| crystal | space group | system | functional | remark | volume [Å³ per atom] | experiment |
|---|---|---|---|---|---|---|
| GaAlBi$_{2}$ | P3m1 | - | DFT-PBE | - | 33 | - |
| SrSnO$_{3}$ | P4/mbm | (001) biaxial strain, ε = +1.6% | rigid-ion Morse (force field) | - | 14 | unstrained SrSnO3 (Pnma): volume = 13.07 Å³/atom (diffraction) |
| PtNi$_{3}$Si$_{4}$ | Pm | - | GFN1-xTB (tight binding) | doubtful: it relaxed to a cell whose proportions differ from the given one's by over 8% | 15 | - |
| BaSr$_{2}$Ti$_{3}$O$_{9}$ | Cmmm | (001) biaxial strain, ε = +1% | rigid-ion Morse (force field) | - | 12 | - |
| LaRu$_{3}$Pb$_{2}$ | P6/mmm | pressurized to 3 GPa | DFT-PBEsol | - | 20 | - |
| TiO$_{2}$(B) | C2/m | (001) biaxial strain, ε = -3% | Buckingham (force field) | - | 11 | unstrained TiO2 (P42/mnm): volume = 10.41 Å³/atom (diffraction) |
| TaNbMo$_{2}$As$_{4}$ | Pm | (001) biaxial strain, ε = -2.4% | DFT-PBE | - | 17 | - |
| AlGaNAs | Pmm2 | - | DFT-PBEsol | - | 16 | - |
| MnCo | P$\bar{6}$m2 | uniaxial strain ∥ [0001]: +1.5% | DFT-PBEsol | - | 10 | - |
| GeC | P3m1 | - | MACE-MPA-0 (machine-learned potential) | - | 12 | - |
| Ge$_{3}$Si$_{3}$N$_{8}$ | Imm2 | (001) biaxial strain, ε = +2% | PET-OMAD-S (machine-learned potential) | - | 9 | - |
| PbSnSTe | R3m | - | DFT (LDA) | - | 27 | - |
| hR6-CaSi$_{2}$ | - | - | LAK | - | 22 | CaSi2 (P-3m1): volume = 22.25 Å³/atom (diffraction) |
| VSiC$_{2}$ | P3m1 | - | PET-OMat-S (machine-learned potential) | - | 11 | - |
| wurtzite SiGe | - | - | optB88-vdW | - | 22 | - |
| wurtzite BeO | - | - | AM05 | - | 7 | volume = 6.90 Å³/atom (diffraction) |